Calculated properties

Q: What does N12 give for As2 Ga1 In3 Sb2 (Amm2, #38) (biaxially strained by +2% in the (010) plane)?
A: The volume is 30.7 Å³/atom.

Q: What does AM05 give for Ga1 Ge1 V2 (P6<sub>3</sub>/mmc, #194) (remark: doubtful)?
A: The density of states within about 0.2 eV of the Fermi level is 0.909 states/eV per atom.

Task: estimate the PET-OMat-S (machine-learned potential) result for FeNi6Cu (P4/mmm) (remark: without LO-TO splitting).
Answer: highest zone-center phonon 287 cm-1

Task: estimate the LDA result for Co1 Nb5 W4 (P4/mmm, #123).
Answer: theoretical band gap 0.00 eV

Task: estimate the PBEsol result for Pd7 W1 (I4/mmm, #139) (pressure: 6 GPa).
Answer: volume 14.2 Å³/atom

Task: estimate the rev-vdW-DF2 result for Al1 O2 (P-1, #2).
Answer: bulk modulus 48 GPa

Q: What does MACE-MPA-0 (machine-learned potential) give for Sn3Sc2Se3Te3 (C2/m) (remark: without LO-TO splitting)?
A: The highest zone-center phonon is 173 cm-1.

Q: What does HSE12s give for I1 In2 Li1 Te3 (Cm, #8)?
A: The theoretical band gap is 1.98 eV.

Task: estimate the MACE-MPA-0+D3(BJ) (machine-learned potential) result for Be1 Se1 Te3 Zn3 (Amm2, #38).
Answer: formation energy -0.43 eV/atom

Task: estimate the PBEsol result for Co5 Ni4 (I4/mmm, #139) (shear strain of +2.25% between the [001] and [110] directions).
Answer: theoretical band gap 0.00 eV

Q: What does r2SCAN give for Ge11 Si1 Sn2 (R3m, #160)?
A: The volume is 24.3 Å³/atom.

Task: estimate the r2SCAN result for NaIrF6 (R-3m).
Answer: density 5.168 g/cm³, mean distance to the nearest neighbour 1.993 Å, lattice constant a 7.233 Å, lattice constant c 7.002 Å and mean distance from the Na site to its 12 nearest neighbours 2.737 Å

Task: estimate the Stillinger-Weber (force field) result for Cd4HgS2Te3 (Cm).
Answer: volume 30.0 Å³/atom

Task: estimate the LDA result for CuAgIrBr6 (R3) (+2.4% biaxial strain in the (0001) plane) (remark: doubtful: the smearing may have much effect on the result).
Answer: spin polarisation near the Fermi level -15.62 % and largest spin moment on one atom 0.164 μB

Task: estimate the PBE0 result for K2Cd2STeSe (Cm) (+1.5% biaxial strain in the (001) plane).
Answer: theoretical smallest direct gap 2.841 eV

Q: What does HSE06 give for Al5 Co2 Ta1 (I4/mmm, #139)?
A: The volume is 13.4 Å³/atom.

Q: What does HSE06+D3 give for Bi2 Sb4 Se1 Te8 (Cm, #8) (biaxially strained by +1.2% in the (001) plane)?
A: The lattice constant a is 22.50 Å, the lattice constant b is 4.327 Å, the lattice constant c is 11.29 Å, the density is 6.766 g/cm³, the mean distance to the nearest neighbour is 2.981 Å and the shortest distance from Sb to its first shell of neighbours is 2.720 Å.

Q: What does r2SCAN give for alpha-CTa<sub>2</sub> (P-3m1, #164)?
A: The density of states within about 0.2 eV of the Fermi level is 0.222 states/eV per atom and the mean Fermi velocity is 5.122 10⁵ m/s.

Task: estimate the G0W0+BSE result for F6 Se1 (Im-3m, #229) (pressure: 6 GPa).
Answer: binding energy of the lowest direct exciton 3.669 eV, energy of the lowest bright exciton 8.373 eV and refractive index at 589 nm with excitons 1.407

Q: What does PBEsol give for Po1 S2 Sn6 Te3 (C2/m, #12) (under uniaxial strain of +1.5% in the [010] direction)?
A: The theoretical band gap is 0.00 eV.

Task: estimate the LDA result for Mg2Zn2CdSe4Te (Cm) (Cm order with 47% unlike pairs).
Answer: theoretical band gap 0.52 eV

Experiment gives Nb2CS2 (R-3m) a volume of 15.76 Å³/atom (diffraction).
Q: What does rev-vdW-DF2 give for Nb2CS2 (R-3m)?
A: The volume is 15.8 Å³/atom.

Task: estimate the HSE06 result for Ca3 N1 P2 Y1 (Immm, #71) (under uniaxial strain of -0.75% in the [001] direction).
Answer: theoretical smallest direct gap 1.683 eV

Q: What does evGW0@PBEsol give for Ca1 Cs2 S4 Zn2 (C2/m, #12) (in the Cs<sub>2</sub>CaCd<sub>2</sub>S<sub>4</sub> lattice)?
A: The theoretical band gap is 3.80 eV.